Formula  Symmetry  Case  Functional  Remark  Result  lab value
Zr₄CN₃  Pm3̄m  lattice parameters set to Ti₄CN₃ values  revPBE  -  density of states within about 0.2 eV of the Fermi level 0.243 states/eV per atom  -
2H-SnS₂  -  at 1.5 gigapascals  PBE+D3(BJ)  -  shear modulus (Hill average) 28.15 GPa; Young's modulus (Hill average) 70.83 GPa; elastic constant C11 138.1 GPa; elastic constant C12 39.52 GPa; elastic constant C13 24.77 GPa  -
CsCl-type MgPd  Pm3̄m  -  WC  doubtful: the k-mesh, or the interpolation on it, may be too coarse  density of states within about 0.2 eV of the Fermi level 0.437 states/eV per atom; mean Fermi velocity 8.200 10⁵ m/s  -
GaAl₂P₂As  P3m1  under biaxial strain of +2% in the (0001) plane  GGA-PBEsol  without LO-TO splitting  top optical phonon 426 cm-1  -
rhombohedral Al₄C₃  -  at 8 gigapascals  GGA-PBEsol  -  change in volume -4.343 %  -
L12 Zr₃Al  -  -  GGA-PBEsol  -  volume 20 Å³/atom  volume = 21.18 Å³/atom (diffraction)
rutile SnO₂  -  at 8 gigapascals  GLLB-SC  -  computed band gap 3.5 eV  SnO2 (P42/mnm): band gap = 3.7 eV (n-type)
ScF₃  Pm3̄m  -  GGA-PBEsol  doubtful  hole mass (harmonic mean over directions) 3.658 m_e  -
B3 ZnO  -  under biaxial strain of +2% in the (111) plane  PBEsol on HSE06 bands with spin–orbit coupling  -  electron mobility at 300 K (mean over directions) 339.1 cm²/(V s); electron mobility at 300 K (in the strained plane, on average) 354.2 cm²/(V s); electron mobility at 300 K (normal to the strained plane) 308.9 cm²/(V s)  unstrained ZnO (adamantine, P63mc): electron mobility = 200 cm²/(V s) (300 K, Hall mobility)
NbTiMo₂  Cmmm  -  GGA-PBEsol  -  bulk modulus 209 GPa  -
Al₃NP₂  P3m1  under biaxial strain of -1.6% in the (112̄0) plane  GGA-PBEsol  -  lowest optical phonon at the zone centre (negative if imaginary) 80.35 cm⁻¹  -
PdAuSiSb  P3m1  -  GGA-PBE  -  density of states within about 0.2 eV of the Fermi level 0.417 states/eV per atom; mean Fermi velocity 8.174 10⁵ m/s  -
Al₂Sn  Fm3̄m  lattice parameters set to Mg₂Sn values  r2SCAN+D3(BJ)-ATM  -  mean Fermi velocity 8.055 10⁵ m/s  -
LaCu₂  P6/mmm  +2.4% uniaxial deformation along [0001]  r²SCAN  -  resistivity times mean free path, ρλ (in the basal plane) 10.06 10⁻¹⁶ Ω m²; resistivity times mean free path, ρλ (along c) 15.95 10⁻¹⁶ Ω m²; energy relative to the unstrained cell 1.670 meV/atom; uniaxial stress, positive in tension 1.185 GPa  -
hcp Mg  P6₃/mmc  under biaxial strain of -3% in the (0001) plane  r²SCAN  -  resistivity times mean free path, ρλ (in the basal plane) 11.45 10⁻¹⁶ Ω m²; resistivity times mean free path, ρλ (along c) 8.943 10⁻¹⁶ Ω m²; mean in-plane stress, positive in tension -2.353 GPa  -
VSe  P6₃/mmc  lattice parameters set to NiSe values  GGA-PBE  doubtful; without LO-TO splitting  top optical phonon 294 cm-1  -
BN  F-43m  at 10 GPa  HSE06@PBE  -  computed smallest direct gap 10.75 eV  BN (hexagonal (h-BN), P63/mmc): smallest direct gap = 6.45 eV (film, doped, 300 K, photocurrent excitation spectroscopy)
TiHfCAs  P4/mmm  -  r²SCAN  -  density of states within about 0.2 eV of the Fermi level 0.396 states/eV per atom; mean Fermi velocity 5.676 10⁵ m/s; shear modulus (Hill average) 108.0 GPa; Young's modulus (Hill average) 265.1 GPa; elastic constant C11 282.6 GPa; elastic constant C12 119.4 GPa  -
CuZnP  F4̄3m  -  r²SCAN  doubtful: the gap is so narrow that the bands may be crossed or inverted  computed smallest direct gap 0.621 eV  -
ordered ZnS₀.₅Te₀.₅  P3m1  -  GGA-PBEsol  -  volume 23 Å³/atom  -
Al4P3N  R3m  -  PET-MAD-S 1.6 (machine-learned potential)  -  bulk modulus 96 GPa  -
BaGaGeH  P3m1  -  GGA-PBEsol  -  volume 20 Å³/atom  -
hexagonal NbB₂  -  -  GGA-PBE  -  volume 9 Å³/atom  -
ZrPtSi  Pnma  -  GGA-PBEsol  -  shear modulus (Hill average) 110.5 GPa; Young's modulus (Hill average) 280.0 GPa; Poisson's ratio (Hill average) 0.267; longitudinal speed of sound in a polycrystal 5.664 km/s; transverse speed of sound in a polycrystal 3.195 km/s; elastic Debye temperature 419.3 K  -
TiCl2  Fm-3m  -  LDA  -  largest spin moment on one atom 1.418 μB  -
cubic BaF2  Fm-3m  -  GGA-PBEsol  without LO-TO splitting  top optical phonon 243 cm-1  highest zone-centre phonon = 240.9 cm⁻¹ (fluorite, single crystal, 300 K, Raman spectroscopy)
Pt₂CuAl  P3m1  -  r²SCAN  -  bulk modulus 197 GPa  -
ordered Mg₀.₅Zn₀.₅Se  R3̄m  under biaxial strain of +1% in the (0001) plane  HSEsol  -  computed smallest direct gap 1.470 eV  -
ZrCoAs  F-43m  -  GGA-PBEsol  doubtful  mean electron mass 2.30 m_e  -
ordered W₀.₆Mo₀.₄  R3̄m  -  GGA-PBEsol  -  resistivity from phonons at 300 K (in the basal plane) 5.358 μΩ cm; resistivity from phonons at 300 K (along c) 5.343 μΩ cm; electron-phonon coupling constant λ 0.323; electrons' mean free path at 300 K 15.32 nm  -
PdCuSnSb  P3m1  lattice parameters set to PdAuSnSb values  WC  -  density of states within about 0.2 eV of the Fermi level 0.418 states/eV per atom; mean Fermi velocity 8.449 10⁵ m/s  -
Nb  Im3̄m  -  r²SCAN  -  density of states within about 0.2 eV of the Fermi level 1.391 states/eV per atom; mean Fermi velocity 6.071 10⁵ m/s  -